DFT results

* B1 Sb1 [F-43m, #216]: HSE06+D3 calculated band gap 1.18 eV
* I2 Mo1 [Cmce, #64]: r2SCANh calculated band gap 2.55 eV
* fluorite UO2, r2SCAN+U relaxed structure: B3LYP calculated band gap 2.62 eV; vs measured: band gap = 2.0 eV (fluorite)
* stibnite Sb2S3: PBE+D3 calculated band gap 1.21 eV; vs measured: band gap = 1.78 eV (direct)
* hexagonal P4O10: PBE0 calculated band gap 8.59 eV; vs measured: P4O10 (amorphous): optical gap = 8.6 eV (UV absorption edge)
* orthorhombic I: GGA-PBE (remark: it relaxed far from the starting structure) calculated band gap 1.02 eV; vs measured: band gap = 1.3 eV
* Br1 La1 O1 [P4/nmm, #129]: PBE0 calculated band gap 6.19 eV; vs measured: optical gap = 5.35 eV (powder, diffuse reflectance edge)
* Ge1 In2 Na2 S6 [Cc, #9]: PBE0 calculated band gap 4.13 eV; vs measured: band gap = 3.17 eV (powder, 298 K, UV-vis diffuse reflectance)
* CsCl-type CsBr, geometry: r2SCAN-rVV10: G0W0@HSE06 calculated band gap 7.57 eV; vs measured: band gap = 7.3 eV (CsCl type, mostly low-temperature values)
* hexagonal CdSe, geometry: r2SCAN-rVV10: r2SCAN with spin-orbit coupling calculated band gap 1.03 eV; vs measured: band gap = 1.73 eV (wurtzite, at Γ)
* NiO [Fm-3m]: rev-vdW-DF2 calculated band gap 0.80 eV; vs measured: band gap = 4.0 eV (rock-salt, approximate, gap for the d states)
* nantokite (CuCl), r2SCAN-optimized structure: HSE calculated band gap 2.37 eV; vs measured: band gap = 3.42 eV (zincblende, 4 K, exciton absorption series)
* chalcopyrite ZnSnAs2, geometry: r2SCAN-rVV10: r2SCAN0 calculated band gap 1.55 eV; vs measured: band gap = 0.7 eV (polycrystal, thermal gap from Arrhenius slope of high-temperature conductivity)
* Sn2Ta2O7 [Fd-3m]: HSE calculated band gap 2.35 eV
* H4B2O4 [P21/c]: r2SCAN0 calculated band gap 7.39 eV
* Cr2(SO4)3 [R-3]: r2SCAN+U calculated band gap 3.24 eV